ordered GeS₀.₂₅Se₀.₇₅ [No. 6], biaxially strained by +1% in the (001) plane, cell otherwise fixed
functional: HSE06@PBE
calculated band gap: 1.5 eV
experimental value: GeS0.25Se0.75 (alloy, Pnma): band gap 1.27 eV (nanostructure, diffuse reflectance)

ZrNbP [Pnma], +2.4% biaxial strain in the (001) plane, other dimensions held
functional: PET-MAD-S 1.6 (machine-learned potential)
energy relative to the unstrained cell: 20.99 meV/atom
mean in-plane stress, positive in tension: 7.854 GPa

CuNiAs₂O₇ [No. 4]
functional: PBE+U
lattice constant a: 5.176 Å
lattice constant b: 8.488 Å
lattice constant c: 7.252 Å
β of the conventional cell: 110.5 °

NaSbSSe [R3m]
functional: HSE06@PBE
calculated band gap: 1.4 eV